First-principles data

| compound | symmetry | case | method | remark | result | expt. |
|---|---|---|---|---|---|---|
| TlCd | Pmma, No. 51 | with the lattice vectors of MgCd | PBEsol | - | D(E) averaged from about 0.4 eV below to about 0.4 eV above EF 0.346 states/eV per atom; unscreened plasma energy averaged over polarisation directions 9.249 eV; (ρλ)_avg over directions 8.211 10⁻¹⁶ Ω m² | - |
| LaAg | Pm-3m | - | PBE | - | V/N 28.1 Å³/atom | volume = 26.58 Å³/atom (diffraction) |
| LiAsSe2 | R-3m, No. 166 | - | PBE | without LO-TO splitting | maximum zone-center phonon frequency (no LO-TO splitting) 268 cm⁻¹ | - |
| KLaHf2O6 | Pmm2 | - | PBE | - | formation energy -3.31 eV/atom | - |
| LaYO3 (lanthanum yttrium oxide) | P3m1, No. 156 | - | PBEsol | doubtful | hole effective mass (harmonic mean over directions) 1.120 m_e | - |
| Co3Ru3Ni2 | Pmm2 | - | PBEsol | - | density 10.91 g cm⁻³; nearest-neighbor distance averaged over all atoms 2.488 Å; unit cell dimension a 2.549 Å; unit-cell parameter b 3.548 Å; lattice parameter c 10.05 Å; average nearest-neighbor distance at the 12-coordinate Ru site 2.525 Å | - |
| Sc3Ga2N5 | I4/mmm, No. 139 | - | TPSS | doubtful: it includes the strain energy of another functional's geometry | formation energy -1.18 eV/atom | - |
| InAl4Sb5 | Cm, No. 8 | - | LDA | - | formation energy -0.14 eV/atom | - |
| Cu2ScAlO4 | C2/m | - | MACE-MPA-0 (machine-learned potential) | - | GH 59.13 GPa; VRH-averaged elastic modulus E 156.7 GPa; polycrystalline Poisson's ratio ν (Hill average) 0.325; polycrystalline longitudinal sound velocity 6.987 km/s; S-wave velocity of the polycrystalline material 3.557 km/s; elastic Debye temperature θD 523.0 K | - |
| D022-TiGa3 | I4/mmm | -0.8% biaxial strain in the (100) plane | PBE | - | V/N 15.9 Å³/atom | unstrained TiGa3 (I4/mmm): volume = 15.67 Å³/atom (diffraction) |
| CdO | Fm-3m | at 4 GPa | r2SCAN | - | V/N 12.9 Å³/atom | CdO (Fm-3m) at ambient pressure: volume = 12.95 Å³/atom (diffraction) |
| CdZnS2 | P-4m2 | +1% uniaxial strain along [110] | Stillinger-Weber (force field) | - | total energy per atom referenced to zero strain 0.522 meV per atom; uniaxial stress (+ tensile, − compressive) 0.760 GPa | - |
| NaLiS2 | P-3m1, No. 164 | - | TPSS | doubtful: it includes the strain energy of another functional's geometry | relative energy vs. P63/mmc ordering 36.65 meV per atom | - |
| HfGe2SiO8 | Cmm2, No. 35 | - | PET-OMat-S (machine-learned potential) | without LO-TO splitting | maximum zone-center phonon frequency (no LO-TO splitting) 833 cm⁻¹ | - |
| rock salt rubidium chloride | Fm-3m, No. 225 | P = 3 GPa | HSE06@PBE | - | computed band gap 6.67 eV | RbCl (NaCl type, Fm-3m) at ambient pressure: band gap = 8.2 eV |
| In4Al4As7Sb | Pm, No. 6 | - | MACE-MPA-0 (machine-learned potential) | - | GH 25.03 GPa; VRH-averaged elastic modulus E 65.88 GPa | - |
| BaZrPI | R3m, No. 160 | (10-10) plane strained biaxially by -2.4% | PBEsol | doubtful | D(E) averaged from about 0.2 eV below to about 0.2 eV above EF 0.334 states/eV per atom | - |
| InAl2As2Sb | P3m1, No. 156 | - | PBE | - | V/N 27.5 Å³/atom | - |
| Ti2TaNbRu4 | P4/mmm, No. 123 | (001) plane strained biaxially by +2.4% | PBEsol | - | V/N 15.0 Å³/atom | - |
| Nb4AsP3 | P1, No. 1 | - | PET-MAD-S 1.6 (machine-learned potential) | - | formation energy -1.03 eV/atom | - |
| CdB2HfO6 | R-3, No. 148 | - | MACE-MPA-0 (machine-learned potential) | - | formation energy -2.69 eV/atom | - |
| LiCuInGaO4 | P3m1, No. 156 | - | PBE | - | unit cell dimension a 3.183 Å; lattice parameter c 11.55 Å; density 5.227 g cm⁻³; nearest-neighbor distance averaged over all atoms 1.890 Å | - |
| Ge2SSe | - | 2D sheet, ΔL/L0 = +2% along the in-plane direction orthogonal to a shortest lattice vector, other dimensions clamped | LDA | - | E_vac − E_VBM 4.59 eV | - |
| hexagonal gallium(III) phosphide | - | - | MACE-MPA-0 (machine-learned potential) | - | V/N 21.0 Å³/atom | GaP (F-43m): volume = 20.24 Å³/atom (diffraction) |
| perovskite sodium zinc fluoride | - | (001) plane strained biaxially by -3% | PBE | - | computed band gap 3.94 eV | - |
| Rb5AgTe3 | P-62m, No. 189 | - | PBEsol | doubtful | hole effective mass (harmonic mean over directions) 2.608 m_e | - |
| TaMoS4 | - | 2D sheet | PBE | - | E_vac − EF 5.97 eV | - |
| NaSrHfBiO6 | F-43m | - | PBE0 | - | computed band gap 3.97 eV | - |
| Co2CuAl2 | I4/mmm, No. 139 | - | LDA | - | computed band gap 0.00 eV | - |
| theta-aluminum oxide | - | -2% [001] uniaxial strain | HSE06@PBE | - | computed Eg (direct) 6.795 eV | unstrained Al2O3 (α, R-3c): band gap = 8.8 eV (300 K) |
| Sn3GeSi2 | P3m1, No. 156 | - | GFN1-xTB (tight binding) | - | lowest q = 0 optical phonon frequency ν_opt (minus sign if imaginary) 24.45 cm⁻¹ | - |
| NaHHf2O5 | Cm | - | HSEsol | - | computed Eg (direct) 4.333 eV | - |